First-principles data

According to DD-RSH-CAM, Ca$_{2}$BeN$_{2}$ [Ibam, No. 72] has a theoretical band-gap energy of 3.3 eV.
At the r²SCAN level, LiBe3BO5 [P1] shows a theoretical band-gap energy of 8.5 eV.
According to r²SCAN, La2AgTl [P4/mmm] has a theoretical band-gap energy of 0.0 eV.
According to LDA, CaMnO3 [Pnma] has a theoretical band-gap energy of 0.6 eV. Experimentally, it has an optical gap of 1.55 eV (at room temperature, from the onset of optical conductivity).
According to r²SCAN, TlCl [P-6m2, No. 187] has a theoretical band-gap energy of 2.7 eV. Experimentally, TlCl (CsCl structure, Pm-3m) has a band gap of 3.25 eV (4.2 K, indirect, X6+ to R6-).
At the r²SCAN level, AgF$_{4}$ [Fdd2, No. 43] shows a theoretical band-gap energy of 0.5 eV.
According to an optimally tuned hybrid with spin-orbit coupling, cesium hexaiodotitanate [Fm-3m] has a theoretical band-gap energy of 2.6 eV. Experimentally, it has an optical gap of 1.02 eV (powder, indirect optical onset).
According to HSE06, CaBi2S4 [R-3m] has a theoretical band-gap energy of 1.9 eV.